DFT results

tetragonal SiS2 (space group I-42d)
functional: MACE-MPA-0 (machine-learned potential)
formation energy per atom: -0.64 eV per atom
observed: SiS2 (Ibam): formation enthalpy = -250 kJ/mol (298 K, thermochemical tables)

Al2CuTi (space group No. 123), neutral Cu vacancy, 32-site supercell
functional: DFT (PBEsol)
electronic density of states near the Fermi level (within about 0.4 eV): 0.497 states/eV per atom

GaP (gallium(III) phosphide), (1 1 0) surface, 9.7 Å thick layer
functional: PET-OMat-S (machine-learned potential)
E_surf: 0.75 J/m²
observed: surface energy = 0.94 J/m² ((110) face, fracture energy, fracture experiments)

SrBa2Si6 (space group No. 164)
functional: PET-OMat-S (machine-learned potential)
c44: 48.94 GPa
VRH Poisson's ratio: 0.221
speed of sound (longitudinal, polycrystalline): 5.036 km s⁻¹
aggregate shear-wave velocity V_S: 3.015 km s⁻¹
Θ_D (elastic): 339.6 K

CaCo2P2 (space group I4/mmm), (100) surface, 7.6 Å film
functional: DFT (PBEsol)
vacuum work function: 4.16 eV

RuS2 (ruthenium disulphide) (space group No. 58), (0 0 1) surface, 9.0 Å thick layer
functional: r2SCAN meta-GGA
theoretical bandgap: 0.15 eV
observed: bulk RuS2 (pyrite, Pa-3): band gap = 1.3 eV (indirect, approximate, optical absorption)

BiNaSe2 (space group No. 160), (11-20) surface, 9.8 Å thick layer
functional: HSE06@PBE
theoretical bandgap: 2.05 eV

BiPbAg2Ca4 (space group No. 166), Au on the Ag site, 1-in-8 replacement
functional: DFT (PBE)
energy of substitution: -0.84 eV

TiS2 (titanium(IV) sulfide) (space group No. 164)
functional: PBE+D3(BJ)
volume per atom: 17.9 Å³/atom
observed: volume = 19.14 Å³/atom (diffraction)

Co3Mn (space group No. 221), (1 1 1) surface, 7.9 Å thick layer
functional: DFT (PBEsol)
remark: doubtful
vacuum work function: 5.33 eV

AlGa2As3 (space group No. 156), (11-20) surface, 8.1 Å thick layer
functional: DFT (PBE)
valence band maximum below the vacuum level: 5.11 eV

CaGe, (001) film, about 8 Å thick, with lanthanum in place of the outermost calcium
functional: DFT-LDA
vacuum work function: 2.85 eV

Fe2LaBaO6 (space group No. 225)
functional: DFT (PBE)
remark: doubtful: it includes the strain energy of another functional's geometry
alloy formation enthalpy from the Pm-3m parent compounds BaFeO3 and LaFeO3: -30.59 meV atom⁻¹

PtCoSi4 (space group No. 166)
functional: DFT (PBE)
electronic density of states near the Fermi level (within about 0.2 eV): 0.186 states/eV per atom

In2Al4As5P (space group No. 8)
functional: PET-OMat-S (machine-learned potential)
volume per atom: 24.8 Å³/atom

NaMgBO3 (space group C2/c), Ge substituting for B, 16.7% Ge
functional: LAK
total spin moment per cell: 1 Bohr magnetons
maximum local spin moment: 0.344 Bohr magnetons

AlSb2BiTe5 (space group No. 156), neutral Te vacancy (site 3 of 5), 36-site supercell
functional: rev-vdW-DF2
average outward movement of the atoms coordinating the defect site: -0.366 Å
maximum host-atom displacement Δr_max: 0.367 Å

PdTe2 (palladium ditelluride) (space group No. 164)
functional: DFT (PBEsol)
electronic density of states near the Fermi level (within about 0.2 eV): 0.479 states/eV per atom

Mg3ZnO4 (space group Pm-3m), neutral O vacancy (next to 4 Mg and 2 Zn), 32-atom cell, from the pure elements
functional: DFT (PBEsol)
formation enthalpy: 5.65 eV

Pb5S4Se (space group C2/m), neutral Li interstitial, 30-atom cell, from the pure elements
functional: SevenNet-l3i5 (machine-learned potential)
formation enthalpy: -0.81 eV

orthorhombic cesium lead tribromide (space group No. 62), (0 1 0) surface, 4.5 Å thick layer
functional: DFT (PBEsol)
valence band maximum below the vacuum level: 6.35 eV
observed: CsPbBr3 (orthorhombic perovskite, Pnma): ionisation energy = 6.53 eV (film, UPS with fitted band onset)

In6Te2Se3S (space group No. 8), sheet, 1L
functional: PBE+D3(BJ)
cleavage energy: 0.28 J/m²

Cu3Co (space group No. 221)
functional: TPSS
maximum local spin moment: 1.537 Bohr magnetons

alpha-nickel monosulfide (space group No. 194), (10-10) surface, 9.0 Å thick layer
functional: DFT (PBE)
average nearest-neighbour interatomic distance: 2.337 Å
geometric slab thickness excluding atomic radii: 7.838 Å
separation of the closest pair of atoms: 2.323 Å